Computed values

crystal	space group	theory	result	observed
FrGdMo2O8	P2/c	r²SCAN+U	oxygen 2p occupation number per atom 4.8; DOS-weighted average of E − E_VBM over occupied O 2p states -1.97 eV	-
Al7Y6	R-3m, No. 166	r²SCAN	bare plasma frequency ωpl 2.93 eV; vF,rms 3.47 ×10⁵ m/s; figure of merit ρ0λ 22.5 ×10⁻¹⁶ Ω m²; min. plasma freq. 2.37 eV; maximum plasma frequency 3.17 eV; figure of merit ρλ along the optimal transport axis 19.6 ×10⁻¹⁶ Ω m²	-
Mo3GaS6	Imm2, No. 44	r²SCAN	gallium 4s occupation number per atom 1.0; DOS-weighted average of E − E_VBM over occupied Ga 4s states -8.77 eV; gallium 4p occupation number per atom 1.7; molybdenum 4d occupation number per atom 5.1; DOS-weighted average of E − E_VBM over occupied Mo 4d states -2.80 eV; sulfur 3p occupation number per atom 4.4	-
fluorite-type LuH2	-	r²SCAN	lutetium 5d occupation number per atom 2.2; barycentre of the filled part of the Lu 5d band referenced to the Fermi energy -3.58 eV; lutetium 4f occupation number per atom 14; barycentre of the filled part of the Lu 4f band referenced to the Fermi energy -5.05 eV; hydrogen 1s occupation number per atom 1.1; barycentre of the filled part of the H 1s band referenced to the Fermi energy -5.65 eV	-
Pa2ClF8	C2/m	HSE06	calculated band gap in one spin channel 5.18 eV	-
Au2Rb6OF	R-3m, No. 166	r²SCAN+rVV10	Vzz(F) -0.75 ×10²¹ V/m²; EFG asymmetry (F) 0.00	-
Cs2O	P-3m1, No. 164	r²SCAN+rVV10	average volume per atom 32.4 Å3/atom	Cs2O (R-3m): volume 33.10 Å³/atom (diffraction)
Fe5Mn2V	I4/mmm, No. 139	r²SCAN	vanadium 3d occupation number per atom 3.9; barycentre of the filled part of the V 3d band referenced to the Fermi energy -2.48 eV; manganese 3d occupation number per atom 5.8; barycentre of the filled part of the Mn 3d band referenced to the Fermi energy -1.80 eV; iron 3d occupation number per atom 6.8; barycentre of the filled part of the Fe 3d band referenced to the Fermi energy -2.38 eV	-
Rb4SiS4	P42/nmc	r²SCAN+rVV10	enthalpy of formation -1.36 eV atom⁻¹	-
Ga2AgSc3	P-3m1, No. 164	r²SCAN	bare plasma frequency ωpl 2.58 eV; vF,rms 2.86 ×10⁵ m/s; figure of merit ρ0λ 23.2 ×10⁻¹⁶ Ω m²; min. plasma freq. 2.38 eV; maximum plasma frequency 2.67 eV; figure of merit ρλ along the optimal transport axis 21.9 ×10⁻¹⁶ Ω m²	-
TiPtSr2O6	P2_1/c, No. 14	r²SCAN	average Bader charge of Sr 1.63 e; average Bader charge of Pt 1.66 e; average Bader charge of Ti 2.31 e; average Bader charge of O -1.21 e	-
NbK3S4	Pnma, No. 62	r²SCAN+rVV10	electron effective mass 2.50 mₑ	-